We ran PBEsol+SOC on trigonal Fe2Co intermetallic in P-3m1 and found that its magnetic moment is 2.29 μB per atom. We ran PET-OMat-S+D3(BJ) (machine-learned potential) on rhombohedral In4PAsSb2 in R3m and found that its single-crystal elastic constant C44 is 17.34 GPa, its νH is 0.314, its theoretical Vickers hardness (Hv, empirical model) is 3.040 GPa, its longitudinal wave speed cL in a polycrystal is 3.701 km/s, its shear sound speed (polycrystalline) is 1.927 km/s and its Debye temperature ΘD from the average sound velocity is 204.4 K. We ran DFT (PBEsol) on MgSc2Ti in P4/mmm and found that its Debye temperature ΘD from the average sound velocity is 395.0 K. We ran DFT (PBEsol) on Rb3WO3F3 in R3 and found that its low-frequency dielectric constant is 7.7. When orthorhombic strontium magnesium oxide (Sr3MgO4) in Cmmm is calculated with DFT (PBEsol), the atomic volume is 15.1 Å3/atom. We ran WC on PbCd2SeS2 in Cm (remark: doubtful: it includes the strain energy of another functional's geometry) and found that its ΔE_mix vs. Imm2 PbCd2S3 and Imm2 PbCd2Se3 is -0.780 meV per atom. When La3ZnSn2 in P4/mmm is calculated with PET-MAD-S 1.6 (machine-learned potential), the single-crystal elastic constant C44 is 25.40 GPa, the νH is 0.362, the longitudinal wave speed cL in a polycrystal is 3.111 km/s, the shear sound speed (polycrystalline) is 1.449 km/s and the Debye temperature ΘD from the average sound velocity is 158.0 K. We ran rVV10 on monoclinic Ga3TeSe2 in Cm (-1% biaxial strain parallel to (001)) and found that its calculated Eg (direct) is 0.147 eV. When rhombohedral SbInS3 in R3c is calculated with vdW-DF, the hole conductivity effective mass (directional harmonic mean) is 1.016 m_e, the single-crystal elastic constant C11 is 55.73 GPa, the single-crystal elastic constant C12 is 40.87 GPa, the single-crystal elastic constant C13 is 16.07 GPa and the single-crystal elastic constant C33 is 41.49 GPa. We ran PET-MAD-S 1.6+D3(BJ) (machine-learned potential) on orthorhombic Rb2PdF3I in Amm2 and found that its ΔHf is -2.15 eV per atom. We ran r2SCAN meta-GGA on SrZnAsF in P4/nmm and found that its lattice parameter along the a axis is 4.099 angstrom, its unit-cell edge length c is 9.118 angstrom, its theoretical density is 5.352 g/cc and its ⟨dNN⟩ is 2.520 angstrom. We ran DFT (PBEsol) on rhombohedral BaTiO3 in R3m (-1.6% uniaxial deformation along [1-100]) and found that its lowest ω_opt(Γ) (< 0 if imaginary) is 124.0 1/cm, its average lattice thermal conductivity at 300 K is 6.285 W/(m·K), its lattice thermal conductivity perpendicular to the c axis at 300 K is 6.608 W/(m·K), its c-axis component of the lattice thermal conductivity tensor at 300 K is 5.640 W/(m·K) and its average κL at 300 K (isotopically pure) is 6.311 W/(m·K). When unstrained BaTiO3 (P4mm) is measured, the thermal conductivity is 6.2 W/(m K) (300 K), the thermal conductivity is 5 W/(m K) (single crystal, in the basal plane, 300 K, steady state) and the thermal conductivity is 2.7 W/(m K) (single crystal, along c, 295 K, scanning thermal microscopy). We ran SCAN on tetragonal barium strontium magnesium silicide (BaSrMg2Si2) in P4mm and found that its calculated electronic band gap is 0.00 eV. When B3 MgSe is calculated with r2SCAN meta-GGA, the average lattice thermal conductivity at 300 K is 26.76 W/(m·K) and the average κL at 300 K (isotopically pure) is 29.81 W/(m·K). When tetragonal titanium tungsten antimonide (Ti5WSb2) in P-4m2 is calculated with PET-OMat-S (machine-learned potential), the ΔHf is -0.32 eV per atom. When orthorhombic hafnium zirconium titanium oxide (Hf2ZrTiO8) in Cmmm is calculated with MACE-MPA-0 (machine-learned potential), the atomic volume is 12.4 Å3/atom.